* ScHf$_{2}$VC$_{4}$ (space group P2/m), (010)-plane biaxial strain: -4.5%: mBEEF density of states within about 0.2 eV of the Fermi energy 0.175 states/eV per atom
* Zr$_{3}$Ir$_{2}$Cu (space group Cmmm), -1.5% [001] uniaxial strain: DFT-PBEsol (remark: doubtful) E(ε) − E(0) 1.749 meV per atom
* Cs$_{2}$IrF$_{6}$ (space group Fm$\bar{3}$m), +3% (111) biaxial strain, out-of-plane dimension fixed: vdW-DF-C09 density of states within about 0.2 eV of the Fermi energy 0.919 states/eV per atom, spin polarization ratio near the Fermi energy -97.85 %, highest spin magnetic moment among all atomic sites 0.671 μB
* LaMnPtGe$_{2}$ (space group I$\bar{4}$m2), -3% (001) biaxial strain, out-of-plane dimension fixed: DFT-HSE06 computed bandgap 0.00 eV
* TaW2Ge (space group Ama2): SevenNet-0 (machine-learned potential) volume 15.9 Å^3/atom
* wurtzite InP, (10$\bar{1}$0)-plane biaxial strain: -1.6%: GFN1-xTB (tight binding) volume 26.3 Å^3/atom [lab value: unstrained InP (F-43m): volume 25.03 Å³/atom (diffraction)]
* Ho2CN2O2 (space group P-3m1), at 20 GPa: DFT-r2SCAN magnetization M 1.14 μ_B/atom
* C$_{4}$H$_{4}$S$_{2}$ (space group P2$_{1}$): HSE06+D3 (remark: doubtful: two programs disagree under rVV10) hole effective mass (harmonic mean over directions) 3.637 m_0
* CrMn$_{2}$Al$_{5}$ (space group I4/mmm): SevenNet-l3i5 (machine-learned potential) shear modulus (VRH average) 45.11 GPa, modulus of elasticity (Hill average) 119.5 GPa, C11 171.7 GPa, C12 97.95 GPa, C13 92.51 GPa, C33 129.6 GPa
* Hf3ZrS2Se6 (space group P3m1): rev-vdW-DF2 volume 24.2 Å^3/atom
* HgCN$_{2}$ (space group P2$_{1}$/c), at 8 gigapascals: rev-vdW-DF2 volume 12.9 Å^3/atom [lab value: HgCN2 (P21/c) at ambient pressure: volume 15.25 Å³/atom (diffraction)]
* FeCo$_{2}$Al$_{3}$ (space group I4/mmm), I4/mmm-type order, 67% pairs of dissimilar atoms: HISS computed bandgap 0.00 eV